First-principles data

At the r²SCAN level, HfZr2TiS8 (space group P-4m2) shows a formation energy per atom of -1.46 eV/atom.
According to r²SCAN, orthorhombic Y3ScIn2N6 (space group No. 47) (biaxially strained by +2% in the (001) plane) has a unit-cell edge length a of 3.447 Å, a b-axis length of 4.852 Å, a unit-cell parameter c of 10.02 Å, a crystal density of 6.196 g cm⁻³, a mean NN distance of 2.388 Å and a shortest N–neighbor distance in the first coordination shell of 2.332 Å.
According to PBEsol, monoclinic ordered ZnSe0.5Te0.5 (space group No. 6) (biaxially strained by -1.5% in the (001) plane) has an atomic volume of 24.4 Å^3/atom.
According to HSE06@PBE, a two-dimensional structure of molybdenum ditelluride (uniaxially strained in-plane by +1.6%, normal to a shortest lattice vector, remaining dimensions unchanged) has an ionization potential of 5.00 eV.
At the LDA level, GeV3C3Sn (space group P3m1) (remark: doubtful: it includes the strain energy of another functional's geometry) shows a formation energy per atom of 0.30 eV/atom.
Experimentally, Ba2SiO4 (Pnma) has a volume of 15.84 Å³/atom (diffraction). At the PBEsol level, orthorhombic Ba2SiO4 (space group Pnma) shows an atomic volume of 15.8 Å^3/atom.
According to SCAN, trigonal GaIn2B3Sb6 (space group No. 156) has a theoretical band gap of 0.00 eV.
At the PET-OMAD-S (machine-learned potential) level, tetragonal Ti4CN3 (space group No. 123) (+2% uniaxial deformation along [001], cell otherwise fixed) shows a strain energy per atom of 6.143 meV/atom and a uniaxial stress σ (positive in tension) of 9.907 GPa.